Computed values

Sc2BN3 (P63mc) by PBE -> volume 12.0 Å³/atom
ordered Cd0.2Hg0.8Se (R3m, No. 160) by PBE -> volume 30.8 Å³/atom
RuCo2PtSi8 (R3m, No. 160), -3% biaxial strain in the (0001) plane by PBE -> volume 14.0 Å³/atom
SrFe2ZrO6 (R32, No. 155) by CHGNet 0.3.0 (machine-learned potential) -> volume 11.8 Å³/atom
GaIn2 (I4/mmm) by PBEsol -> volume 22.8 Å³/atom
Ti6CN5 (P2/m), +2.4% biaxial strain in the (001) plane by GFN1-xTB (tight binding) -> volume 9.6 Å³/atom
fcc platinum, at 16 GPa by MEAM (force field) -> volume 14.3 Å³/atom; vs experimental value: Pt (Fm-3m) at ambient pressure: volume = 15.09 Å³/atom (diffraction)
Lu2GaScO6 (P-6m2, No. 187) by PET-MAD-S 1.6 (machine-learned potential) -> volume 12.5 Å³/atom
aluminium nitride (P-6m2, No. 187) by SevenNet-0+D3(BJ) (machine-learned potential) -> volume 8.1 Å³/atom; vs experimental value: AlN (P63mc): volume = 10.43 Å³/atom (diffraction)
Na2CoGaO4 (C2/m, No. 12), +0.8% uniaxial strain along [010] by PET-OMat-S+D3(BJ) (machine-learned potential) -> volume 9.9 Å³/atom
Sr2ZrSnO6 (I4/m, No. 87) by MACE-MPA-0 (machine-learned potential) -> volume 14.0 Å³/atom
Ba2FeVO6 (P4/mmm) by CHGNet 0.3.0 (machine-learned potential) -> volume 13.1 Å³/atom